DFT results

LDA gives ScCd (space group Pm$\bar{3}$m, cubic) (on the lattice of AuCd) a calculated bandgap energy of 0.0 eV.
r2SCAN gives YCdInO$_{4}$ (space group R3m, rhombohedral) a calculated smallest valence-to-conduction band gap at the same k-point of 1.456 eV.
Experiment gives unstrained K4ZnP2 (R-3m) a volume of 34.53 Å³/atom (diffraction). PBEsol predicts that K$_{4}$ZnP$_{2}$ (space group R$\bar{3}$m, rhombohedral) (-0.5% biaxial strain in the (0001) plane) has a volume of 33 Å^3/atom.
PET-OMat-S (machine-learned potential) predicts that ZrW (space group Cmmm, orthorhombic) has a bulk modulus B$_{0}$ of 157 GPa.
PET-OMAD-S+D3(BJ) (machine-learned potential) gives 6H-CdI$_{2}$ (space group P$\bar{3}$m1, trigonal) (+1.5% biaxial strain in the (0001) plane) (remark: without LO-TO splitting) a maximum zone-center phonon frequency (no LO-TO splitting) of 147 cm-1.
r2SCAN gives ordered Cd$_{0.5}$Zn$_{0.5}$Te (space group Cm, monoclinic) a shortest bond length from Cd to its first coordination sphere of 2.805 Å and a longest Cd–neighbour distance in the first coordination sphere of 2.841 Å.
PBEsol predicts that InAlB2N4 (space group P3m1) has a volume of 9 Å^3/atom.
In the lab, SiO2 (phase not stated) shows a band gap of 9.1 eV (298 K). r2SCAN+D4 predicts that orthorhombic tridymite (SiO$_{2}$) (space group C222$_{1}$, orthorhombic) has a calculated bandgap energy of 6.1 eV.
PET-OMAD-S (machine-learned potential) gives LuCu$_{2}$Tl (space group Fm$\bar{3}$m, cubic) an E$_{f}$ of -0.1 eV atom⁻¹.
PBE+D3(BJ) gives WMo2ReS8 (space group Pmm2, no. 25) (+1.5% uniaxial deformation along [001]) a cell length a of 3.127 Å, a unit cell dimension b of 12.04 Å, a unit-cell edge length c of 5.538 Å, a crystallographic density D$_{x}$ of 6.516 g/cm^3, an avg. NN distance r$_{NN}$ of 2.395 Å and a shortest bond length from S to its first coordination sphere of 2.376 Å.
WC gives RuWO5 (space group Amm2) (-1.5% biaxial strain in the (100) plane) (remark: doubtful: it includes the strain energy of another functional's geometry) an energy difference ΔE with respect to the unstrained lattice of 15.76 meV atom⁻¹.
PBE+U gives EuZnGe (space group P63/mmc) an E$_{f}$ of -0.5 eV atom⁻¹.